DFT results

DFT (r2SCAN) run on beta-Cr2N (P-31m), +2% uniaxial strain along [1-100] finished: V/N = 9.6 Å^3/atom [lab value: unstrained Cr2N (P-31m): volume = 9.97 Å³/atom (diffraction)]
DFT (r2SCAN) run on Li₇Al₃ (C2/m) finished: V/N = 16.0 Å^3/atom
SCAN+rVV10 run on Au₂HgSnS₂Te₂ (Fmm2) finished: V/N = 27.6 Å^3/atom
MACE-MPA-0+D3(BJ) (machine-learned potential) run on SrSc₂HfO₆ (R3̄) finished: V/N = 14.1 Å^3/atom